First-principles data

* Fe2CoAl2Ga2 (space group Fmmm): r2SCAN-L average DOS within approximately ±0.2 eV of the Fermi level 0.398 states/eV per atom
* Ba₃La₄O₉ (space group R3): evGW0@r2SCAN calculated minimum direct energy gap 4.501 eV
* Co₂Si₃W (space group P-4m2), -0.8% (001) biaxial strain: PET-OMat-S (machine-learned potential) volume per atom 14 Å^3/atom
* C₂H₇N₃O₂ (space group P-1), under 1 GPa: rVV10 lowest ω_opt(Γ) (< 0 if imaginary) 76.35 cm⁻¹
* Al₂Co₅Zr (space group R-3m): PBEsol (remark: doubtful) formation energy -0.3 eV/atom
* InPd₆Sb (space group P4/mmm): WC average DOS within approximately ±0.2 eV of the Fermi level 0.321 states/eV per atom
* F₆PbSr (space group R-3): r2SCAN volume per atom 14 Å^3/atom; vs experiment: F6PbSr (P42/mmc): volume = 15.20 Å³/atom (diffraction)
* Ag₃AlLa₂ (space group Fmmm): PBEsol volume per atom 23 Å^3/atom